We ran DFT (PBEsol) on CdHgZnTe<sub>3</sub> [Imm2] (remark: doubtful: the gap is so narrow that the bands may be inverted) and found that its average electron effective mass is 0.03 mₑ. We ran AM05 on defect chalcopyrite HgGa<sub>2</sub>Te<sub>4</sub> (remark: doubtful: it includes the strain energy of another functional's geometry) and found that its formation energy per atom is -0.28 eV/atom. When Cu<sub>2</sub>Co<sub>3</sub>Ni<sub>3</sub> [P4mm] is calculated with EAM (force field), the bulk modulus B<sub>0</sub> is 168 GPa. When Ca<sub>3</sub>CdF<sub>8</sub> [Pm-3m] is calculated with HSE06@PBE, the computed energy band gap is 7.03 eV. When SbMoN [P4/nmm] is calculated with MACE-MPA-0 (machine-learned potential), the average volume per atom is 17.3 Å³/atom. We ran HSE06@PBE on TaNbO<sub>5</sub> [Pmc2<sub>1</sub>] (+1.2% biaxial strain in the (010) plane) and found that its computed energy band gap is 4.55 eV. We ran DFT (r2SCAN) on ordered In<sub>0.25</sub>Ga<sub>0.5</sub>Al<sub>0.25</sub>As [Cm] and found that its D<sub>calc</sub> is 4.988 g/cm³, its nearest-neighbor distance averaged over all atoms is 2.475 Å, its lattice parameter a is 15.18 Å, its b-axis lattice constant is 4.076 Å, its unit cell dimension c is 7.055 Å and its conventional-cell β is 117.6 °. When RbAgO [I4/mmm] (started as I-4m2) is calculated with HSE06@PBE, the computed minimum direct energy gap is 2.980 eV. When CsPt<sub>2</sub>Te<sub>3</sub> [R-3m] is calculated with BLYP, the average electron effective mass is 0.32 mₑ. We ran DFT (PBE) on Cu<sub>2</sub>InScO<sub>4</sub> [P-3m1] (remark: doubtful) and found that its directionally averaged hole effective mass (harmonic mean) is 2.015 mₑ. When Nb3Mo3CoAg [R3] (+0.75% biaxial strain in the (0001) plane) is calculated with MACE-MPA-0 (machine-learned potential), the average volume per atom is 16.2 Å³/atom. When Sc<sub>2</sub>CH<sub>2</sub> [I-4m2] is calculated with mBJ, the directionally averaged hole effective mass (harmonic mean) is 0.647 mₑ. We ran DFT (PBE) on CaCu<sub>3</sub>Sn<sub>4</sub>O<sub>12</sub> [Im-3] and found that its magnetic moment is 0.15 μB/atom. We ran DFT (LDA) on BeCd<sub>2</sub>MgSe<sub>4</sub> [Pmm2] and found that its directionally averaged hole effective mass (harmonic mean) is 0.271 mₑ. We ran r2SCAN+rVV10 on A15 Ta<sub>3</sub>Ge and found that its computed energy band gap is 0.00 eV. Experimentally, it has a band gap of 0 eV (A15 (Cr3Si type), a metal, no gap). When rhombohedral BaSnF6 (barium hexafluorostannate) [R-3, #148] (-0.75% (0001) biaxial strain) is calculated with PET-OMAD-S (machine-learned potential), the E<sub>strain</sub> is 0.478 meV/atom and the mean in-plane normal stress in the tension-positive convention is -0.727 GPa. We ran DFT (r2SCAN) on Sr<sub>2</sub>Ca<sub>2</sub>As<sub>2</sub>O [Cmm2] (+1% biaxial strain in the (100) plane) and found that its directionally averaged hole effective mass (harmonic mean) is 0.413 mₑ, its E<sub>strain</sub> is 1.664 meV/atom and its mean in-plane normal stress in the tension-positive convention is 1.114 GPa. When TaC [P63/mmc] is calculated with DFT (PBEsol), the D<sub>calc</sub> is 12.44 g/cm³, the nearest-neighbor distance averaged over all atoms is 2.124 Å, the lattice parameter a is 3.680 Å, the unit cell dimension c is 4.392 Å and the minimum pair distance r<sub>min</sub> around Ta sites is 2.124 Å. As measured, TaC (fcc, Fm-3m) has a density of 14.48 g/cm³. When LiMgPdSn-type CrFeCoGa is calculated with PET-OMat-S (machine-learned potential) (remark: without LO-TO splitting), the highest Γ-point phonon frequency is 261 cm^-1. We ran DFT (PBE) on NbGeC<sub>2</sub> [P6<sub>3</sub>mc] (at 6 GPa) and found that its average volume per atom is 13.0 Å³/atom. We ran PET-OMat-S (machine-learned potential) on CsCl-type MnHg (remark: not the ground state) and found that its bulk modulus B<sub>0</sub> is 81 GPa. When In<sub>2</sub>GaTe<sub>2</sub>Se [P3m1] (-4.5% biaxial strain in the (0001) plane) is calculated with PET-OMAD-S (machine-learned potential), the E<sub>strain</sub> is 22.60 meV/atom and the mean in-plane normal stress in the tension-positive convention is -3.100 GPa. When HfTiO4 [Pc] (+1% uniaxial strain along [100]) is calculated with DFT (PBE), the average volume per atom is 11.1 Å³/atom. When ordered Mg<sub>0.5</sub>Zn<sub>0.5</sub>Se [P3m1] (+2.4% biaxial strain in the (0001) plane) is calculated with PET-OMAD-S (machine-learned potential), the average volume per atom is 24.9 Å³/atom. When SnGeSiN<sub>4</sub> [Pm] (+1.5% biaxial strain in the (100) plane) is calculated with DFT (PBE) (remark: doubtful), the directionally averaged hole effective mass (harmonic mean) is 1.522 mₑ. When Zr5C3Si2 [C2/m] (at 3 GPa) is calculated with DFT (LDA), the average volume per atom is 14.7 Å³/atom. We ran PET-OMAD-S (machine-learned potential) on Ir and found that its VRH shear modulus G is 260.1 GPa, its polycrystalline Young's modulus (Hill) is 637.1 GPa, its elastic stiffness constant C<sub>11</sub> is 675.3 GPa, its elastic stiffness constant C<sub>12</sub> is 240.9 GPa, its elastic stiffness constant C<sub>44</sub> is 293.4 GPa and its VRH Poisson's ratio is 0.225. In experiments on it, the shear modulus is 208 GPa (293 K), the Young's modulus is 520 GPa (polycrystal, annealed), the C11 is 580 GPa (single crystal, 300 K), the C12 is 242 GPa (fcc, 298 K), the C44 is 256 GPa (single crystal, 300 K) and the Poisson's ratio is 0.26 (fcc, 298 K, annealed). When ordered Sc<sub>0.5</sub>In<sub>0.25</sub>Ga<sub>0.25</sub>N [P2/m] is calculated with hybrid DFT (HSE06), the computed minimum direct energy gap is 3.087 eV. We ran DFT (PBEsol) on ordered ScIn<sub>0.5</sub>Al<sub>0.5</sub>O<sub>3</sub> [P-6m2] and found that its formation energy per atom is -2.87 eV/atom. We ran vdW-DF-cx on ZrNi<sub>4</sub>Zn [F-43m] (+1.6% biaxial strain in the (110) plane, other dimensions held) and found that its computed energy band gap is 0.00 eV. We ran DFT (PBE) on ordered Sc<sub>0.75</sub>In<sub>0.25</sub>N [C2/m] (+1.5% uniaxial strain along [001], other dimensions held) and found that its nearest-neighbor distance averaged over all atoms is 2.252 Å, its d<sub>min</sub>(N–first shell) is 2.206 Å and its d<sub>max</sub> from N to its first coordination shell is 2.354 Å. We ran TPSS on Ti2CuAl [P4/mmm] (remark: doubtful: it includes the strain energy of another functional's geometry) and found that its formation energy per atom is -0.24 eV/atom.